Calculated properties

When Ni$_6$LaSi$_2$ [Cmcm] is calculated with r2SCAN, the magnetic moment per atom is 0.00 Bohr magnetons per atom. We ran r2SCAN+rVV10 on GdSeCl [Pmmn] and found that its highest magnetic moment on any atom is 6.96 μ_B, its volume magnetization μ$_{0M}$ is 0.00 T and its energy advantage of parallel spin alignment over the best alternative arrangement is -4 meV per magnetic atom. When Fe$_2$Bi$_2$Sr$_3$O$_9$ [Fmm2] is calculated with r2SCAN, the calculated band gap is 0.00 eV. When NbNaSe$_2$ [P6$_3$/mmc] is calculated with r2SCAN, the magnetic moment per atom is 0.00 Bohr magnetons per atom. We ran r2SCAN+rVV10 on Hf$_3$Te$_4$S$_2$ [P3m1] and found that its formation energy is -1.23 eV/atom. Experimentally, Co3O4 (Fd-3m) has a formation enthalpy of -892 kJ/mol (cubic). When cobaltosic oxide (Co$_3$O$_4$) [Fd$\bar{3}$m] is calculated with r2SCAN+U+rVV10, the formation energy is -1.29 eV/atom. We ran HSE06 on LuAsO$_3$ [Pnma] and found that its calculated band gap is 3.93 eV. We ran r2SCAN+rVV10 on Tl$_{10}$Cd$_2$Cs$_5$ [Amm2] and found that its crystallographic density D$_x$ is 7.47 g cm⁻³, its decomposition energy (negative if stable) is 12 meV per atom, its cohesive energy E$_c$ is 1.94 eV/atom and its D(E$_F$) is 0.20 per eV per atom. We ran r2SCAN on ReYSi [Pnma] and found that its volume is 18.5 Å3/atom. We ran r2SCAN+rVV10 on Co$_2$BiRbO$_5$ [Cmc2$_1$] and found that its volume is 14.7 Å3/atom. When Cd$_2$TlCsCl$_6$ [P$\bar{6}$m2] is calculated with r2SCAN, the formation energy is -1.53 eV/atom. We ran r2SCAN+rVV10 on Cs2YInCl6 [Fm-3m] and found that its volume is 35.1 Å3/atom. When PbMn$_2$O$_6$C [R3] is calculated with r2SCAN+rVV10, the crystallographic density D$_x$ is 6.03 g cm⁻³, the decomposition energy (negative if stable) is 93 meV per atom and the cohesive energy E$_c$ is 5.22 eV/atom. We ran PBEsol on Al$_2$Mn$_8$WV$_3$Si$_2$ [P4/mmm] and found that its crystallographic density D$_x$ is 7.96 g cm⁻³ and its D(E$_F$) is 0.67 per eV per atom. We ran PBE on MnLaN$_2$ [I$\bar{4}$2d] and found that its volume is 13.8 Å3/atom. We ran r2SCAN+rVV10 on In$_2$Po$_2$Te [Cc] and found that its compression modulus is 25 GPa. We ran r2SCAN+rVV10 on TaKS$_5$ [P2$_1$] and found that its formation energy is -0.81 eV/atom. When MgThSi [I4/mmm] is calculated with r2SCAN, the shear modulus is 57 GPa and the Young's modulus E is 138 GPa. We ran G0W0 from r2SCAN on GaMgSe$_2$Br [P3m1] and found that its calculated E$_g$,dir − E$_g$ (G0W0, no excitonic effects) is 0.00 eV. When U$_3$P$_2$S$_4$ [Pmmn] is calculated with r2SCAN (remark: the magnetic order is undecided), the highest magnetic moment on any atom is 2.32 μ_B, the volume magnetization μ$_{0M}$ is 0.49 T, the magnitude of the spin polarization at the Fermi level is 85 % and the energy advantage of parallel spin alignment over the best alternative arrangement is 2 meV per magnetic atom. Experiment gives ZrV2O7 (cubic, Pa-3) a density of 3.0223 g/cm³ (ceramic, 300 K, XRD Rietveld refinement). When zirconium pyrovanadate (ZrV$_2$O$_7$) [P6$_3$/mmc] is calculated with r2SCAN+U, the crystallographic density D$_x$ is 2.55 g cm⁻³ and the decomposition energy (negative if stable) is -38 meV per atom. We ran r2SCAN on RuCrP [Pnma] and found that its crystallographic density D$_x$ is 7.63 g cm⁻³ and its cohesive energy E$_c$ is 5.02 eV/atom. We ran PBE on tetragonal NdNi2As2 [P4/nmm, tetragonal] (remark: 4f moments left out) and found that its magnetic moment per atom is 0.00 Bohr magnetons per atom. When EuMo6S8 [R-3] is calculated with PBE, the crystallographic density D$_x$ is 5.79 g cm⁻³, the decomposition energy (negative if stable) is -8 meV per atom, the cohesive energy E$_c$ is 5.21 eV/atom and the D(E$_F$) is 0.83 per eV per atom. In experiments on FeNa4O3 (Cc), the formation enthalpy is -1206 kJ/mol (298 K, acid solution calorimetry). When FeNa$_4$O$_3$ [Cmc2$_1$] is calculated with r2SCAN, the formation energy is -1.48 eV/atom. When La$_2$SeS$_2$ [P$\bar{3}$m1] is calculated with r2SCAN, the magnetic moment per atom is 0.00 Bohr magnetons per atom. We ran the Hubbard-I limit (on PBEsol, with multiplets scaled to measurement) on EuNa$_5$O$_4$ [P$\bar{4}$2m] and found that its E$_{CT}$ (VB → 4f) is 2.85 eV and its rare-earth valence (Hubbard-I) is 3. We ran HSE06 under pressure (with r2SCAN+rVV10's cells and pressures) on In$_6$PbI$_{10}$ [P$\bar{3}$1c] and found that its derivative of the minimum direct HSE06 bandgap with respect to ln V is 4.32 eV. When GaRh$_4$Ti$_2$Sb [P4/mmm] is calculated with r2SCAN, the volume is 14.8 Å3/atom. When PtMn$_2$Ti [F$\bar{4}$3m] is calculated with PBE, the magnetic moment per atom is 0.98 Bohr magnetons per atom. Measurements on GaCoMn2 (F-43m) find a saturation moment per atom of 0.5125 μB (polycrystal, 5 K, SQUID VSM magnetisation). We ran r2SCAN on GaCoMn$_2$ [R$\bar{3}$m] and found that its highest magnetic moment on any atom is 3.46 μ_B, its volume magnetization μ$_{0M}$ is 0.00 T, its magnitude of the spin polarization at the Fermi level is 0.0 % and its energy advantage of parallel spin alignment over the best alternative arrangement is -92 meV per magnetic atom. When ordered TiTa$_{0.5}$Nb$_{1.5}$ [P4mm] is calculated with PBE, the magnetic moment per atom is 0.00 Bohr magnetons per atom.